[r²SCAN] AgPd4Ti3 (No. 51): lattice constant a = 9.146 Å, lattice parameter b = 5.687 Å, cell length c = 4.760 Å
[r²SCAN] ordered Cs1.5Rb0.5CdPb (No. 6), Al on the Pb site (8-fold site), 1 in every 8 substituted: lattice constant a = 7.264 Å, lattice parameter b = 7.026 Å, cell length c = 7.622 Å, mean dopant–neighbour distance over the 2 closest atoms = 2.679 Å, ΔV/V (per-atom volumes) = -0.489 %
[r²SCAN] CuGaS2 (Fdd2) (remark: doubtful: the differences between the cells may be largely numerical noise or rounding): lattice constant a = 7.519 Å, lattice parameter b = 7.526 Å
[HSE] indium niobate (No. 13): lattice constant a = 4.844 Å, lattice parameter b = 5.791 Å, cell length c = 5.140 Å, density = 6.260 g/cc, mean distance to the closest neighbouring atom = 1.946 Å, β (conventional cell) = 91.11 °; vs measured: a = 4.843, b = 5.771, c = 5.149 Å (powder X-ray diffraction at ambient conditions, on the paper's own axes)
[GGA-PBEsol] PdW2 (No. 129): lattice constant a = 3.211 Å, cell length c = 8.882 Å, density = 17.19 g/cc, mean distance to the closest neighbouring atom = 2.692 Å, mean bond length at the W site for 8-fold coordination = 2.724 Å
[r²SCAN] SnY8Sb3Te4 (No. 166), Lu on the Y site (next to 2 Sb, 1 Sn and 3 Te), 6.25% Lu doping: lattice constant a = 8.755 Å, cell length c = 21.49 Å, mean dopant–neighbour distance over the 6 closest atoms = 3.063 Å, ΔV/V (per-atom volumes) = -0.379 %
[r²SCAN] Sn6Ru4Y (No. 121): lattice constant a = 6.867 Å, cell length c = 9.799 Å; vs measured: a = 6.84, c = 9.786 Å
[r²SCAN] RhZr3N (No. 63): lattice constant a = 3.283 Å, lattice parameter b = 11.54 Å, cell length c = 8.900 Å, density = 7.696 g/cc, mean distance to the closest neighbouring atom = 2.379 Å, separation of the closest pair of atoms = 2.278 Å